{"formula": "N6NbTi4Zr", "sg": "P3m1, trigonal", "xc": "r2SCAN", "DOS within ~0.4 eV of EF [states/eV per atom]": 0.414}
{"formula": "AuBiSn", "sg": "F-43m, cubic", "xc": "r2SCAN", "average volume per atom [Å³/atom]": 27.2}
{"formula": "ordered ZnS0.5Se0.5", "sg": "P6_3mc, hexagonal", "xc": "GW (G0W0@HSE06)", "calculated smallest direct gap [eV]": 3.155}
{"formula": "CuY4Zr", "sg": "P4/mmm, tetragonal", "case": "cell parameters taken from Sc4ZrCu", "xc": "r2SCAN+SOC", "DOS within ~0.2 eV of EF [states/eV per atom]": 1.013}
{"formula": "NiSn2YZn", "sg": "I-4m2, tetragonal", "xc": "r2SCAN", "DOS within ~0.2 eV of EF [states/eV per atom]": 0.232}
{"formula": "HfS4Sn", "sg": "P3m1, trigonal", "case": "+1.5% biaxial strain in (0001), no Poisson relaxation", "xc": "evGW0@r2SCAN", "calculated smallest direct gap [eV]": 2.981}
{"formula": "AuPtRuV", "sg": "Pmmm, orthorhombic", "case": "biaxially strained by +1.5% in the (100) plane", "xc": "r2SCAN", "remark": "doubtful", "wavenumber of the lowest-lying optical phonon at the Brillouin zone centre (negative if imaginary) [cm-1]": 83.97}
{"formula": "BaK2O7Ta2", "sg": "I4/mmm, tetragonal", "xc": "PBEsol", "E_f [eV atom⁻¹]": -2.81}
{"formula": "As2BeMgP2Pb2", "sg": "P1, triclinic", "xc": "SevenNet-0 (machine-learned potential)", "E_f [eV atom⁻¹]": 0.00}
{"formula": "B3CMo6", "sg": "Amm2, orthorhombic", "xc": "rVV10", "calculated band gap [eV]": 0.00}
{"formula": "ordered Cs0.5Rb0.5LiZnO2", "sg": "C222, orthorhombic", "case": "ε = +2% along [001], all other strain components zero", "xc": "HSE06", "calculated band gap [eV]": 3.89}
{"formula": "HfInS", "sg": "P4/nmm, tetragonal", "xc": "LDA+SOC", "calculated band gap [eV]": 0.00}
{"formula": "rhombohedral Al4C3", "sg": "R-3m, rhombohedral", "case": "-3% [1-100] uniaxial strain", "xc": "optB88-vdW", "average volume per atom [Å³/atom]": 11.4, "measured": "unstrained Al4C3 (R-3m): volume = 11.42 Å³/atom (diffraction)"}
{"formula": "HfInSb", "sg": "P4/nmm, tetragonal", "xc": "PET-OMat-S (machine-learned potential)", "wavenumber of the lowest-lying optical phonon at the Brillouin zone centre (negative if imaginary) [cm-1]": 70.23}
{"formula": "TlSbF4", "sg": "C2", "case": "+1% biaxial strain in the (001) plane", "xc": "HSE06", "calculated smallest direct gap [eV]": 5.454}
{"formula": "Co2MnSn", "sg": "Fm-3m, cubic", "case": "+3% [110] uniaxial strain", "xc": "PBEsol", "wavenumber of the lowest-lying optical phonon at the Brillouin zone centre (negative if imaginary) [cm-1]": 188.6}
{"formula": "B1 FNa", "xc": "r2SCAN", "calculated band gap [eV]": 7.37, "measured": "band gap = 11.6 eV (NaCl structure)"}
{"formula": "HfRh2Sc", "sg": "Fm-3m, cubic", "xc": "r2SCAN", "E_f [eV atom⁻¹]": -1.00}
{"formula": "Ag2LuSe6Sr2Y", "sg": "Cm, monoclinic", "xc": "HSE06", "calculated smallest direct gap [eV]": 1.562}
{"formula": "Nb3W5", "sg": "I-4m2, tetragonal", "xc": "PET-OMAD-S (machine-learned potential)", "E_f [eV atom⁻¹]": -0.04}
{"formula": "K2PtSb2", "sg": "Cmcm, orthorhombic", "xc": "r2SCAN+SOC", "average volume per atom [Å³/atom]": 32.8}
{"formula": "KNa2Au3SbAs", "sg": "R3m", "xc": "HSE06", "E_f [eV atom⁻¹]": -0.47}
{"formula": "Ca2TaNbO7", "sg": "Cm", "xc": "SevenNet-0 (machine-learned potential)", "E_f [eV atom⁻¹]": -2.99}
{"formula": "Cu3IrMg4", "sg": "P4/mmm, tetragonal", "xc": "r2SCAN", "DOS within ~0.2 eV of EF [states/eV per atom]": 0.380}
{"formula": "YTaN2", "sg": "P63/mmc", "xc": "TM", "calculated band gap [eV]": 0.00}
{"formula": "Ag2CdS4Si", "sg": "Pmn2_1, orthorhombic", "case": "+1.6% biaxial strain in (010), no Poisson relaxation", "xc": "PET-OMAD-S+D3(BJ) (machine-learned potential)", "remark": "without LO-TO splitting", "maximum zone-center phonon frequency (no LO-TO splitting) [cm-1]": 513}
{"formula": "Co2IrNb", "sg": "P4/mmm, tetragonal", "case": "biaxially strained by -0.8% in the (110) plane", "xc": "LDA", "average volume per atom [Å³/atom]": 12.4}
{"formula": "Nb2Ta", "sg": "C2/m, monoclinic", "case": "ε = +1.5% along [100], all other strain components zero", "xc": "MS1", "DOS within ~0.2 eV of EF [states/eV per atom]": 1.440, "average Fermi velocity [10⁵ m/s]": 4.696, "E(ε) − E(0) [meV atom⁻¹]": 2.719, "uniaxial tensile stress (negative in compression) [GPa]": 3.603}
{"formula": "AsLi2Se4Tl", "sg": "I-42m, tetragonal", "xc": "r2SCAN", "average volume per atom [Å³/atom]": 25.7}
{"formula": "CdSbBr", "sg": "P21/m", "xc": "rVV10", "calculated band gap [eV]": 0.72}
{"formula": "Br2HIRb4", "sg": "P2/m, monoclinic", "xc": "HSE06", "remark": "doubtful", "electron effective mass m* [m_0]": 0.99}
{"formula": "alpha-HgS", "xc": "r2SCAN+D3(BJ)", "calculated smallest direct gap [eV]": 1.631, "measured": "band gap = 2.1 eV (red form)"}